formula & space group & observed & functional & result \\
\hline
tetragonal Al2GaInSb4 & P-4m2, tetragonal & - & PBE & lowest zone-center optical phonon frequency (negative if imaginary) 41.28 cm^-1 \\
hexagonal Co6Ge6Zr & P6/mmm, hexagonal & volume 13.32 Å³/atom (diffraction) & PET-OMAD-S (machine-learned potential) & mean atomic volume 12.7 Å³/atom \\
rhombohedral nickel stannate (NiSnO3) & R-3, rhombohedral & - & AM05 & magnetic moment 0.40 μ_B/atom \\
Na4AuTl3 & P-4m2 & - & PET-OMAD-S (machine-learned potential) & bulk modulus B0 27 GPa \\